BaCuP (space group No. 194) was studied in PBE, where its magnetic moment equals 0.00 μB per atom.
cubic lead scandium niobate (space group No. 225) was studied in r2SCAN, where its formation energy equals -2.50 eV atom⁻¹.
The (001) face of NaHf<sub>2</sub>RuAu<sub>2</sub> (space group No. 123) was studied in r2SCAN, where its vacuum work function equals 1.74 eV.
Within rev-vdW-DF2, bismuth telluroiodide (space group No. 156) is found to have a magnetic moment of 0.00 μB per atom.
Mg<sub>3</sub>Nb<sub>6</sub>O<sub>9</sub>F<sub>2</sub> (space group No. 164) was studied in HSE06 with spin-orbit coupling, where its HSE06 band gap reduction due to spin-orbit coupling equals 0.00 eV.
Within r2SCAN, NaCaSb<sub>3</sub>O<sub>9</sub> (space group No. 148) is found to have an area-weighted mean surface energy from the Wulff construction of 0.66 J/m2, a percentage of total facet area from the dominant form in the equilibrium morphology of 53 %, an equilibrium morphology flatness of 3.65, a Wulff shape elongation of 1, a sphericity of the equilibrium crystal shape of 0.72 and a formation energy of a 5 nm nanoparticle of -1.877 eV atom⁻¹.
MoAl<sub>12</sub> (space group No. 204) was studied in r2SCAN, where its formation energy equals -0.11 eV atom⁻¹.
SrGa<sub>4</sub> (space group No. 139) was studied in r2SCAN, where its mean atomic volume equals 20.9 Å3/atom. Measurements on SrGa4 (I4/mmm) find a volume of 21.22 Å³/atom (120 K, diffraction).
Within VASP (PBEsol with hybrid band edges), P-doped (10^19.75 cm⁻³) ZnTe alloyed with 5% CdTe and grown at 1000 °C with an anion share of 0.2 is found to have a common logarithm of the number of holes per cubic centimeter of 19.65, a log₁₀ solid solubility (cm⁻³) of 19.38 and a supersaturation of the dopant of 0.179 eV.
AcNiGe<sub>2</sub> (space group No. 141) was studied in r2SCAN, where its ρ equals 8.65 g/cm³, its decomposition energy ΔE<sub>d</sub> (compound minus competing phases) equals -41 meV/atom, its cohesive energy per atom equals 4.71 eV atom⁻¹ and its DOS at the Fermi level equals 0.49 per eV per atom.
Within r2SCAN, Ba2PtO (space group P63/mmc) is found to have a magnetic moment of 0.00 μB per atom.
The (101) face of sodium hexachloropalladate(IV) (space group No. 14) was studied in r2SCAN+rVV10, where its IE (semilocal DFT) equals 7.54 eV and its E<sub>vac</sub> − E<sub>CBM</sub> (semilocal DFT) equals 5.70 eV.
Within r2SCAN, Cs2KAlO3 (space group C2/m) is found to have a mean atomic volume of 20.9 Å3/atom.
The (100) surface of TaRu3C (space group Pm-3m) was studied in r2SCAN, where its γ<sub>surf</sub> equals 1.96 J/m2.
chalcopyrite BeSiAs2 (space group I-42d) was studied in r2SCAN, where its ρ equals 4.10 g/cm³, its decomposition energy ΔE<sub>d</sub> (compound minus competing phases) equals -118 meV/atom and its cohesive energy per atom equals 3.85 eV atom⁻¹.
Within HSE06, Ba<sub>4</sub>Sb<sub>2</sub>Te (space group No. 122) is found to have a theoretical min. direct gap of 1.58 eV.
Na<sub>3</sub>AlO<sub>3</sub> (space group No. 12) was studied in HSE06, where its theoretical band gap E<sub>g</sub> equals 4.51 eV.
thallium molybdate (space group No. 5) was studied in r2SCAN, where its mean atomic volume equals 19.5 Å3/atom. In the lab, Tl2MoO4 (P-3m1) shows a volume of 19.68 Å³/atom (350 K, diffraction).
Y<sub>2</sub>MgNiCd (space group No. 63) was studied in r2SCAN, where its formation energy equals -0.27 eV atom⁻¹.
Within r2SCAN, Hf<sub>4</sub>Ga<sub>2</sub>C<sub>3</sub> (space group No. 164) is found to have a theoretical band gap E<sub>g</sub> of 0.00 eV.
Si, doped with 10^19.15 cm⁻³ B, grown at 1200 °C was studied in VASP (PBEsol with hybrid band edges) (remark: in holes, at the solubility limit), where its log₁₀(doping limit/cm⁻³) equals 19.95.
Within r2SCAN+rVV10, HgSnAs<sub>2</sub> (space group No. 122) is found to have a magnetic moment of 0.00 μB per atom.
Within our DFT code (LDA, rigid bands), CN|Si1Ge2Si1|CH3 at +1.9% strain with 21×10¹² electrons per cm² is found to have a Stark contribution to the band-gap shift of -16 meV, a gate electrode voltage of -1.86 V and a capacitance equivalent thickness of 1.97 nm.
ordered K<sub>0.5</sub>Na<sub>0.5</sub>ZnP (space group No. 164) was studied in HSE06, where its theoretical band gap E<sub>g</sub> equals 1.91 eV.
zinc-blende copper(I) chloride (space group No. 216) was studied in r2SCAN+rVV10, where its formation energy equals -0.58 eV atom⁻¹. As measured, it has a formation enthalpy of -134.7 kJ/mol (zincblende, 298 K).
Within our DFT code (r2SCAN), MoTe<sub>2</sub>:Nb ([Nb] = 10^19.8 cm⁻³, growth temperature 550 °C, anion share 0.7) (remark: an upper limit) is found to have a log10 of the number of compensating elementary charges per cm³ of 12.
Within the study of adsorption in BEEF-vdW (on RPBE's structures), the (01-11) face of ScCu<sub>2</sub>P<sub>2</sub> (space group No. 164) is found to have a BEEF-vdW ensemble standard deviation of the CH<sub>3</sub> adsorption energy of 0.10 eV.
Within PET-MAD (on structures that it relaxed, not DFT), the (001) surface of BaLa2Al2Si2 (space group Immm) is found to have a NH<sub>3</sub> dissociation barrier starting from the gas-phase molecule, with energies and relaxed structures from a machine-learned interatomic potential of 0.00 eV and an energy barrier for NH<sub>3</sub>(ads) dissociation from a machine learning force field (MLFF), with structures optimised by the same model of 0.56 eV.
Ta3O4F7 (space group C2/m) was studied in r2SCAN+rVV10, where its ρ equals 6.42 g/cm³, its decomposition energy ΔE<sub>d</sub> (compound minus competing phases) equals 74 meV/atom and its cohesive energy per atom equals 6.37 eV atom⁻¹.
WS<sub>2</sub> grown in a hydrogen ambient (10^−3.5 bar, 1100 °C, anion share 0.75) with Nb at a doping level of 10^20.6 cm⁻³ and given a post-growth anneal at 425 °C was studied in HSE06 defect energies with mass action (remark: hydrogen from H2 or its compound with the anion, whichever gives it the lower chemical potential; in holes, at the solubility limit), where its log₁₀(doping limit/cm⁻³) equals 20.63.
Within r2SCAN+rVV10, the (01-15) face of delafossite silver cobalt oxide (space group No. 166) (spin-unpolarized) is found to have a γ<sub>surf</sub> of 1.81 J/m2.
The (100) surface of CaMgSi (space group Pnma) was studied in RPBE (remark: on (100), nearest to Si), where its RPBE energy barrier for dissociative chemisorption of N<sub>2</sub>(g) equals 1.12 eV.